Simulation summary

DFT (PBEsol) gives an ultrathin sheet of PtS2 (space group P-3m1) (layer count 1) an E_vac − E_CBM of 4.37 eV.
In the lab, MgO (Fm-3m) shows an electron affinity of 1 eV. DFT (LDA) gives a (1 1 0)-oriented surface of periclase (MgO) (film 9.0 angstroms in thickness) an E_vac − E_CBM of 2.50 eV.
vdW-DF-C09 gives the (11-20) surface of Mg3ZnO4 (space group R-3m) (6.0 Å film) an E_vac − E_CBM of 3.06 eV.
DFT (PBEsol) predicts that the Pb3S2Se(10-10) surface (space group P-3m1) (film 7.3 angstroms in thickness) has an E_vac − E_CBM of 4.21 eV.
DFT (PBEsol) predicts that a (0001)-oriented surface of lonsdaleite (C) (space group P63/mmc) (slab thickness 10.4 Å, H-passivated) has an E_vac − E_CBM of 0.77 eV.
In experiments on PbSe (Fm-3m), the electron affinity is 4.2 eV. HSE06@PBE predicts that an ultrathin sheet of PbSe (space group Cmcm) (number of layers: 3) has an E_vac − E_CBM of 3.33 eV.
DFT (PBEsol) predicts that the neutral V_S defect in a sheet of WS2 (+1.2% in-plane biaxial strain, 36-atom supercell) has an E_vac − E_CBM of 4.44 eV.
As measured, NaI (Fm-3m) has an electron affinity of 1.5 eV. vdW-DF-cx gives the (110) surface of NaI (space group Fm-3m) (9.1 Å film) an E_vac − E_CBM of 2.58 eV.
DFT (r2SCAN) gives the O3-NaCoO2(11-20) surface (film 7.2 angstroms in thickness) an E_vac − E_CBM of 3.21 eV.
vdW-DF gives the clinoenstatite-type MgGeO3(0 0 1) surface (film 7.7 angstroms in thickness) an E_vac − E_CBM of 4.74 eV.
DFT (PBEsol) predicts that the neutral Bi_In defect in a sheet of BiInBr6 (+2.4% in-plane biaxial strain, 32-atom supercell) has an E_vac − E_CBM of 4.19 eV.
As measured, ZrO2 (phase not stated) has an electron affinity of 2.5 eV. DFT (PBEsol) predicts that the (100) surface of ZrO2 (space group C2/m) (19.0 Å film) has an E_vac − E_CBM of 2.76 eV.
rev-vdW-DF2 predicts that the 2H-SiC(10-10) surface (slab thickness 8.0 Å, H-passivated) has an E_vac − E_CBM of 2.05 eV.
Experiment gives SiO2 (amorphous) an electron affinity of 0.9 eV (300 K, approximate). DFT (LDA) predicts that a (1 1 0)-oriented surface of orthorhombic tridymite (SiO2) (space group C2221) (film 13.1 angstroms in thickness) has an E_vac − E_CBM of 4.65 eV.
PBE+D3(BJ) gives the (0001) surface of SnGe (space group R-3m) (14.1 Å film, hydrogen-capped) an E_vac − E_CBM of 4.48 eV.
DFT (LDA) predicts that a (001) thin film of LiF (film thickness ~10 Å) has an E_vac − E_CBM of 0.92 eV.
DFT (PBE) predicts that the In2ScAlN4(0 1 0) surface (space group Cm) (film 6.9 angstroms in thickness) has an E_vac − E_CBM of 3.68 eV.
In the lab, the (10-10) surface of GaN (P63mc) shows an electron affinity of 4.06 eV ((10-10) face, scanning tunnelling spectroscopy in vacuum). DFT (PBEsol) predicts that the (10-10) surface of wurtzite GaN (space group P63mc) (5.5 Å film) has an E_vac − E_CBM of 3.86 eV.
DFT (r2SCAN) gives an ultrathin sheet of InI (space group Cmcm) (number of layers: 3) an E_vac − E_CBM of 3.12 eV.
optB88-vdW predicts that the (001) surface of diamond cubic Si (space group Fd-3m) (17.8 Å film, hydrogen-capped) has an E_vac − E_CBM of 3.90 eV.
revPBE+D3(BJ) gives the LaSH(1 0 0) surface (space group P4/nmm) (film 4.1 angstroms in thickness) an E_vac − E_CBM of 2.66 eV.
hybrid DFT (HSE06) predicts that the Na3I2Br(11-20) surface (space group P-6m2) (film 4.3 angstroms in thickness) has an E_vac − E_CBM of 2.19 eV.
DFT (LDA) predicts that the Cd2STe(11-20) surface (space group P3m1) (film 8.6 angstroms in thickness) has an E_vac − E_CBM of 4.24 eV.
DFT (r2SCAN) predicts that the K2PtC2(11-20) surface (space group P-3m1) (film 7.6 angstroms in thickness) has an E_vac − E_CBM of 2.14 eV.